As measured, Pd2Al (Pnma) has a density of 9.339 g/cm³ (X-ray). We ran DFT (r2SCAN) on Pd$_{2}$Al (space group C2/m) and found that its D$_{calc}$ is 9.195 g/cm³, its average nearest-neighbor distance ⟨d$_{NN}$⟩ is 2.586 angstrom, its cell parameter a is 8.233 angstrom, its unit-cell parameter b is 3.928 angstrom, its unit-cell edge length c is 5.446 angstrom and its β (conventional cell) is 100.3 degrees.
We ran GW (G0W0@r²SCAN) on H2Zn2O3 (space group P-3m1) and found that its calculated band gap E$_{g}$ is 3.7 eV.
We ran DFT (r2SCAN) on Ba$_{3}$Tb$_{2}$O$_{5}$Cl$_{2}$ (space group I4/mmm) (under biaxial strain of -1.2% in the (110) plane) and found that its largest local magnetic moment (spin contribution) is 5.822 μB.
When V$_{2}$CrRh$_{5}$ (space group Imm2) is calculated with PET-OMat-S (machine-learned potential), the formation energy is -0.3 eV atom⁻¹.
When FrK$_{2}$Hg$_{3}$Sb$_{2}$ (space group R$\bar{3}$m) is calculated with DFT (r2SCAN), the atomic volume is 35 Å³/atom.
We ran BLYP on FeCoPt$_{5}$ (space group R3m) and found that its calculated band gap E$_{g}$ is 0.0 eV.
When ZrTiSe$_{3}$Te (space group Cm) (under biaxial strain of -1% in the (100) plane) is calculated with DFT (LDA), the average DOS within approximately ±0.2 eV of the Fermi level is 0.253 states/eV per atom.
Experiment gives TiO2 (anatase, I41/amd) a smallest direct gap of 3.98 eV (experiment quoted from earlier work). We ran MS2 on pyrite-type TiO$_{2}$ and found that its calculated E$_{g}$ (direct) is 2.077 eV.